At the LDA level, the (001) surface of Hf3Zr2 [C2/m] (14.5 Å film) (remark: doubtful: it includes the strain energy of another functional's geometry) shows a surface energy σ of 2.22 J/m^2.
At the revPBE level, Al2Ga(001) surface [No. 139] (17.6 Å film) shows a mean density of states in a window of roughly ±0.2 eV centred on EF of 0.404 states/eV per atom.
According to PBEsol, CrWNb2N2 [No. 99] has a mean density of states in a window of roughly ±0.2 eV centred on EF of 0.331 states/eV per atom.
At the PBE level, a (001) film of chromium phosphide (about 9 Å thick) (remark: doubtful) shows a unit cell dimension a of 3.063 Å, a unit cell dimension b of 5.331 Å, a mean nearest-neighbor separation of 2.300 Å and a height difference Δz between the highest and lowest atoms of 8.106 Å.
At the LDA level, a sheet of 1T-tantalum disulfide (1 layer) shows a vacuum work function of 5.28 eV. Measurements on TaS2 (P-3m1) find a work function of 5.2 eV.
According to PBE, ordered Hf0.5Zr0.5C(10-10) surface [No. 166] (3.8 Å film) has a VBM depth below vacuum of 3.61 eV.
According to PBE, the (11-20) surface of NiTeSe [P3m1] (5.6 Å film) has a vacuum work function of 4.86 eV.
At the PET-MAD-S 1.6+D3(BJ) (machine-learned potential) level, Sr2OS(11-20) surface [No. 166] (7.9 Å film) shows a surface energy σ of 0.91 J/m^2.
At the PBE+D3(BJ) level, a neutral niobium vacancy defect (Va_Nb) (site 3 of 3) in VNb3Se8 [No. 156] (36-atom cell, from the pure elements) shows an energy of formation of 4.60 eV.
According to WC, Ga3PAs2(100) surface [No. 31] (7.9 Å film) has a CBM depth below vacuum of 4.10 eV.
According to PBE, tantalum digermanide(0001) surface [No. 180] (11.2 Å film) has a vacuum work function of 4.30 eV.
At the PBE level, the (11-20) surface of TiMoC [P3m1] (4.5 Å film) shows a mean nearest-neighbor separation of 2.039 Å, a slab thickness between the outermost nuclei of 3.003 Å and a min. internuclear distance of 2.003 Å.
According to PBE, cubic potassium borohydride(110) surface [No. 216] (4.7 Å film) has a VBM depth below vacuum of 6.73 eV.
According to LDA, MoSi2-type CuHf2(110) surface [No. 139] (8.8 Å film) has a vacuum work function of 4.22 eV.
According to PBEsol, fluorite-type cobalt disilicide(110) surface [No. 225] (9.4 Å film) has a surface energy σ of 2.00 J/m^2.
At the SevenNet-0 (machine-learned potential) level, a neutral oxygen vacancy defect (VO) (site 2 of 2) in ordered Ga0.5Al1.5O3 [No. 146] (40-atom cell, from the pure elements) shows an energy of formation of 7.13 eV.